Simulation summary

Li2Cd2NP in R3m | DFT-PBEsol | near-Fermi-level density of states (DOS, window half-width ≈ 0.2 eV) 0.057 states/eV per atom
hexagonal AgNiO2 in P6_3/mmc, at the lattice parameters of AuNiO2 | DFT-PBEsol | near-Fermi-level density of states (DOS, window half-width ≈ 0.2 eV) 0.591 states/eV per atom | spin polarization near the Fermi level 56.30 % | highest spin magnetic moment among all atomic sites 0.539 μ_B [observed: unstrained AgNiO2 (2H delafossite, charge-ordered tripled cell, P6322): ordered moment 1.552 μB (for Ni, 4 K, neutron powder diffraction)]
ZnPbSe2 in P4mm | SCAN | near-Fermi-level density of states (DOS, window half-width ≈ 0.2 eV) 0.205 states/eV per atom | Fermi velocity averaged over the Fermi surface 5.317 10⁵ m/s
PtCu4 in Immm, +2.4% isotropic strain within the (001) plane | WC | near-Fermi-level density of states (DOS, window half-width ≈ 0.2 eV) 0.347 states/eV per atom